Cs2YLuS4 (P-3m1), on the lattice of Cs2LaLuS4; HSE12; computed band gap: 3.6 eV
B1 YN, ε_[001] = -1.5%, uniaxial; GW (G0W0@HSE06); computed band gap: 1.0 eV; vs experimental value: unstrained YN (Fm-3m): band gap = 1.5 eV
InAlS3 (R32); DFT-LDA; computed band gap: 1.3 eV
Sr2OI2 (Ibam), biaxially strained by +2% in the (100) plane, cell otherwise fixed; HSE06 hybrid DFT; computed band gap: 4.3 eV
La2Ru2SiGe (Imma); vdW-DF3-opt2; computed band gap: 0.0 eV
Ta2FeZn3 (R-3m); PBEsol+SOC (remark: not the ground state); computed band gap: 0.0 eV
Hg3Te2F2 (I2_13); WC; computed band gap: 1.2 eV
Rb2K2BeAsP (R3m); mTASK; computed band gap: 3.9 eV
Ni2B (I4/mcm), under 8 GPa; HSE12s; computed band gap: 0.0 eV; vs experimental value: Ni2B (I4/mcm) at ambient pressure: band gap = 0 eV (metallic, no gap)
In4Al3P4Bi3 (R3m); HSE06 hybrid DFT; computed band gap: 0.0 eV
Sr2CuN2 (I4/mmm); WC; computed band gap: 0.0 eV
NiAuIn (Imma), +3% uniaxial strain along [010]; HSE06 hybrid DFT; computed band gap: 0.0 eV
Zr2WV3 (R-3m), at the lattice parameters of Zr2WMo3; DFT-LDA; computed band gap: 0.0 eV
BAs (R-3m); HSE06 hybrid DFT; computed band gap: 1.0 eV; vs experimental value: BAs (cubic, F-43m): band gap = 1.81 eV
TaIrSi (F-43m), (001) plane strained biaxially by -1.5%; evGW0@r2SCAN; computed band gap: 1.1 eV
SnTeS4 (P2/m); HSE06+D3(BJ); computed band gap: 1.2 eV
CsIF6 (R-3), +1% biaxial strain in the (10-10) plane; HSE06 hybrid DFT; computed band gap: 5.3 eV
RbCdP (P4/nmm), at the lattice parameters of KCdP; TM; computed band gap: 0.7 eV
BaPt2Au3 (Cmmm); r2SCAN+D3(BJ)-ATM; computed band gap: 0.0 eV
RbLiZrF6 (P312); PBE0+SOC; computed band gap: 10.2 eV
NaBaSrO6I (F-43m); HSE06 hybrid DFT; computed band gap: 4.6 eV
CsZn2 (Imma), on the lattice of CsHg2; r2SCAN+SOC; computed band gap: 0.0 eV
Ca3GeO (Imma); HSE03; computed band gap: 0.5 eV; vs experimental value: optical gap = 0.8 eV (from a Tauc plot for a direct gap, at room temperature, by diffuse reflectance, on a pressed powder)
rocksalt InN (Fm-3m), ε_[111] = -1%, uniaxial; LDA+SOC (remark: doubtful: the gap is so narrow that the bands may be crossed or inverted); computed band gap: 0.1 eV; vs experimental value: unstrained InN (P63mc): band gap = 0.7 eV (approximate)